DFT results

Crystal & Symmetry & Case & Functional & Remark & Result & observed \\
\hline
Sn3O4 (tritin tetroxide) & #135 & - & r2SCAN & without LO-TO splitting & highest phonon wavenumber at q = 0 (without LO–TO splitting) 622 1/cm & Sn3O4 (monoclinic, P21/c): highest zone-centre phonon 700 cm⁻¹ (film, 295 K, Raman) \\
Cu3In(021) surface & #59 & - & r2SCAN & - & specific surface energy 1.05 J m-2 & - \\
HgGa4Sb4Te & #160 & temperature: 300, mass of: Hg, mass: 63.9 & Boltzmann equation in r²SCAN+rVV10, with Hg's mass set to 63.9 & - & κ_l,avg (300 K, BTE, r2SCAN, mass of one element modified) 3.98 W/(m K); r2SCAN Boltzmann-transport lattice thermal conductivity κ_l along the best-conducting direction at 300 K after mass substitution on one element 4.99 W/(m K); lowest directional κ_L at 300 K (r2SCAN, phonon BTE, mass of one element altered) 1.94 W/(m K); ratio of maximum to minimum directional lattice thermal conductivity at 300 K from the Boltzmann transport equation with r2SCAN and an altered atomic mass for one element 2.57; mean phonon thermal conductivity of the isotopically pure crystal at 300 K from the Boltzmann transport equation in r2SCAN, with the mass of one element altered 4.02 W/(m K); mean fractional linewidth ⟨Γ/ω⟩ at T = 300 K from the phonon BTE (r2SCAN, one element assigned a different mass) 2.59 % & - \\
CaCu4As3(102) surface & #123 & - & r2SCAN & - & workfunction 4.55 eV & - \\